DFT results

formula & space group & case & functional & remark & net magnetic moment [μB/atom] & expt. \\
\hline
Na$_{5}$NiSC$_{2}$ & P4/mmm & - & LDA & - & 0.11 & - \\
LiCrTiO$_{4}$ & Imma & - & PBE+U & - & 0.00 & - \\
Ba$_{3}$V$_{2}$O$_{5}$F$_{2}$ & I4/mmm & - & PBE+U & - & 0.00 & - \\
Mn2FeNi9 & Cmmm & - & vdW-DF-cx & - & 1.19 & - \\
L12 Pt$_{3}$Fe & - & - & GGA-PBEsol & not the ground state & 1.06 & Pt3Fe (disordered, Fm-3m): saturation moment per atom 1 μB (disordered by plastic deformation, 24.9 at.% Fe) \\
CrNbCN & R3m & - & GGA-PBE & - & 0.48 & - \\
EuZn$_{2}$Ge$_{2}$ & P4/nmm & +4.5% shear strain between [110] and [001] & GGA-PBE & - & 1.38 & unstrained EuZn2Ge2 (I4/mmm): saturation moment per atom 1.32 μB (powder, in a saturating field, 2 K, magnetization at 5.5 T) \\
TiNbCo$_{4}$Al$_{2}$ & R-3m & - & GGA-PBE & - & 0.38 & - \\
NaLiCr$_{2}$F$_{8}$ & Immm & +0.8% biaxial strain in the (100) plane & GGA-PBEsol & - & 0.50 & - \\
LaRuFe2O6 & R3 & - & WC & - & 0.10 & - \\
Co$_{2}$Ni$_{3}$Cu$_{3}$ & P4mm & +2% biaxial strain in the (110) plane, other dimensions held & GGA-PBEsol & doubtful & 0.60 & - \\
Sc$_{2}$RuFeO$_{6}$ & Pmm2 & - & AM05 & doubtful & 0.34 & - \\
Re$_{2}$O$_{4}$Cl$_{5}$ & P1 & +0.75% biaxial strain in the (001) plane & rev-vdW-DF2 & doubtful: the cell isn't fully relaxed & 0.09 & - \\
ScCrInC & P-6m2 & - & GGA-PBEsol & - & 0.33 & - \\
VNbO$_{4}$ & Pc & -0.8% biaxial strain in the (001) plane & r²SCAN & - & 0.33 & - \\
InPNi$_{2}$O$_{6}$ & R3 & - & HSEsol & - & 0.00 & - \\
FeCoPdNi & Pmmm & +3% uniaxial strain along [010] & BLYP & - & 1.38 & unstrained FeCoPdNi (alloy, Fm-3m): saturation moment per atom 1.453 μB (50 K, isothermal magnetization) \\
Fe4CoNi & Pm & - & vdW-DF-C09 & - & 2.05 & - \\
Ni & Fm-3m & - & WC & - & 0.64 & saturation moment per atom 0.62 μB (0 K) \\
Sr2Co6As5 & I4/mmm & - & GGA-PBE & - & 0.04 & - \\
Mn$_{3}$Fe$_{3}$GaGe & P4mm & +2.25% biaxial strain in the (001) plane & GGA-PBEsol & - & 1.52 & - \\
PdNi & R-3m & +2% biaxial strain in the (0001) plane, other dimensions held & WC & - & 0.53 & - \\
CrAs & P6$_{3}$/mmc & - & GGA-PBE & - & 1.24 & CrAs (zincblende, F-43m): saturation moment per atom 1.5 μB (film, 300 K, epitaxial on GaAs(001), field in plane, SQUID magnetometry) \\
La3TiAl2O9 & Cmmm & - & GGA-PBEsol & - & 0.06 & - \\
Ru$_{3}$Co$_{5}$ & Pmm2 & - & GGA-PBEsol & - & 0.82 & - \\
Fe$_{2}$CoNi & P4/mmm & - & optB88-vdW & - & 1.71 & - \\
Fe2Ga & Cmmm & - & MS2 & - & 0.00 & - \\
Ba$_{3}$SrRu$_{2}$O$_{9}$ & P-3m1 & - & GGA-PBE & doubtful & 0.08 & - \\
Ca$_{2}$Ni$_{2}$SiO$_{7}$ & P-42$_{1}$m & - & r²SCAN & - & 0.00 & - \\
Pt$_{5}$Co$_{4}$Pd & P4/m & - & LDA & - & 0.90 & - \\
MnPt$_{5}$Ni$_{6}$ & P4/mmm & - & LDA & - & 0.68 & - \\
Pb$_{2}$NiWO$_{6}$ & Fm-3m & - & r²SCAN & - & 0.20 & - \\